Calculated properties

| Crystal | Space group | System | Method | Remark | Result | experiment |
|---|---|---|---|---|---|---|
| Y3AlN4 (yttrium aluminum nitride) | P-43m | neutral nitrogen vacancy defect, 32-atom supercell, elemental reference states | PBE | doubtful: it includes the strain energy of another functional's geometry | formation energy 2.8 eV | - |
| Li2SeO4 | P2_1/c | - | r²SCAN | - | formation energy -1.6 eV/atom | Li2SeO4 (R-3): formation enthalpy = -1127.7 kJ/mol (single crystal, 298.15 K, solution calorimetry) |
| YScAl3N5 | Imm2 | - | PBE | - | density 4.476 g/cm³; mean distance to the nearest neighbour 2.094 Å; lattice constant a 3.051 Å; lattice constant b 4.511 Å; lattice constant c 15.35 Å; mean distance from Sc to its 6 nearest neighbours 2.206 Å | - |
| alpha-PbO2-type GeO2 | - | silver dopant on a germanium site, 12.5% Ag substitution | rVV10 | - | net spin moment of the cell 0.999 μB; largest spin moment on one atom 0.346 μB | - |
| MoSSe | - | two-dimensional (2D) nanosheet | PBE | - | lattice constant a 3.250 Å; lattice constant b 5.622 Å; height between the outermost atoms 3.374 Å | - |
| Y2Si3N4O3 | P-421m | (100) surface, 3.8 Å film | r²SCAN | doubtful: it includes the strain energy of another functional's geometry | surface energy 2.0 J/m2 | - |
| GaIn5Te5Se | - | two-dimensional (2D) nanosheet | AM05 | - | theoretical band gap 1.2 eV | - |
| wolframite-type NbScO4(001) | - | thickness t = 5.1 Å | PBE | - | theoretical smallest direct gap 2.863 eV | bulk NbScO4 (monoclinic wolframite-type, P2/c): band gap = 4.8 eV (powder, UV-vis diffuse reflectance) |
| LaY3O6 (lanthanum yttrium oxide) | P3m1 | neutral antisite lanthanum on the yttrium sublattice (site 3 of 3), 30-atom supercell, elemental reference states | MACE-MPA-0 (machine-learned potential) | - | formation energy 0.2 eV | - |
| ZnGeN2 | R3m | - | SevenNet-l3i5+D3(BJ) (machine-learned potential) | - | volume 12 Å³/atom | ZnGeN2 (Pna21): volume = 11.40 Å³/atom (diffraction) |
| Mg6CuSb (magnesium copper antimonide) | Amm2 | cadmium dopant on a magnesium site (next to 2 Cu and 10 Mg), 8.33% Cd substitution | r²SCAN | - | density of states within about 0.4 eV of the Fermi level 0.308 states/eV per atom | - |
| VW2 intermetallic | - | (001)-oriented film, roughly 13 Å in thickness, corresponding to a {110} face of the cubic parent | PBEsol | - | lattice constant a 3.098 Å; lattice constant b 4.428 Å; mean distance to the nearest neighbour 2.591 Å; height between the outermost atoms 10.61 Å | - |
| InGa3N4 (indium gallium nitride) | P3m1 | neutral gallium vacancy defect (site 2 of 3), 32-atom host supercell | HSE06 | - | theoretical widest gap near the Fermi level 1.345 eV; theoretical gap between filled and empty levels 0.000 eV; net spin moment of the cell 2.999 μB; largest spin moment on one atom 0.529 μB | In0.25Ga0.75N (alloy, wurtzite, P63mc): band gap = 2.71 eV (film, spectroscopic ellipsometry) |
| WMo2C3 | P-6m2 | Nb substituting for Mo, 1 in 8 | PBEsol | - | density of states within about 0.4 eV of the Fermi level 0.249 states/eV per atom | - |
| hcp Re | - | - | r²SCAN | - | density of states within about 0.4 eV of the Fermi level 0.790 states/eV per atom | - |
| Tl2O | R-3m | sheet, 2 layers | LDA | - | electron affinity 4.2 eV | - |
| ε-Ti2N | P42/mnm | neutral H interstitial, 24-atom cell, Ti-rich | LDA | doubtful: it includes the strain energy of another functional's geometry | formation energy -0.9 eV | - |
| ScAlO3 (scandium aluminum oxide) | R3c | zirconium dopant on a scandium site, 12.5% Zr substitution | PBEsol | - | net spin moment of the cell 1 μB; largest spin moment on one atom 0.176 μB | - |
| InGaBAs3 | P3m1 | - | PBEsol | - | formation energy 0.1 eV/atom | - |
| Ga3InSe2S2 | P3m1 | - | PBE+D3(BJ) | - | theoretical widest gap near the Fermi level 0.941 eV; theoretical gap between filled and empty levels 0.941 eV | - |
| Cu3Sn intermetallic | P6_3/mmc | - | PBEsol | doubtful: it includes the strain energy of another functional's geometry | formation energy 0.0 eV/atom | Cu3Sn (ε): formation enthalpy = -33 kJ/mol (298 K) |
| NaAuSe (sodium gold selenide) | P6_3/mmc | (11-20) slab, thickness t = 8.8 Å | revPBE+D3 | - | electron affinity 2.7 eV | - |
| L21 FeCo2Si | - | germanium dopant on a silicon site, 25% Ge substitution | LAK | doubtful | density of states within about 0.4 eV of the Fermi level 0.161 states/eV per atom; spin polarisation near the Fermi level 80.55 % | - |
| RuO2 | P42/mnm | P substituting for O, 1 in 16 | LDA | doubtful: it includes the strain energy of another functional's geometry | substitution energy 4.2 eV | - |
| YInV2O8 (yttrium indium vanadium oxide) | I-4 | - | PBE | doubtful: it includes the strain energy of another functional's geometry | formation energy -2.4 eV/atom | - |
| NiCoGeSi(010) | Pmn2_1 | thickness t = 15.8 Å | r²SCAN | - | work function 4.8 eV | - |
| RuIr | P-6m2 | (11-20) surface, 8.1 Å film | LDA | - | density of states within about 0.2 eV of the Fermi level 1.531 states/eV per atom | - |
| InAlN2 | R-3m | (10-10) surface, 5.4 Å film | PBE | - | surface energy 1.6 J/m2 | - |
| L11 PtCo(11-20) | - | thickness t = 5.3 Å | PBEsol | - | surface energy 2.4 J/m2 | - |
| TiPtSe4 (titanium platinum selenide) | P-3m1 | neutral titanium vacancy defect, 24-atom supercell, elemental reference states | MACE-MPA-0 (machine-learned potential) | doubtful: it includes the strain energy of another functional's geometry | formation energy 4.2 eV | - |
| InGaS2 (indium gallium sulfide) | R3m | two-dimensional (2D) nanosheet, 1L | PBE+D3(BJ) | - | formation energy -0.6 eV/atom | - |
| anatase TiO2 | I4_1/amd | - | HSE06 | - | theoretical smallest direct gap 3.994 eV | smallest direct gap = 3.98 eV (anatase, experiment quoted from earlier work) |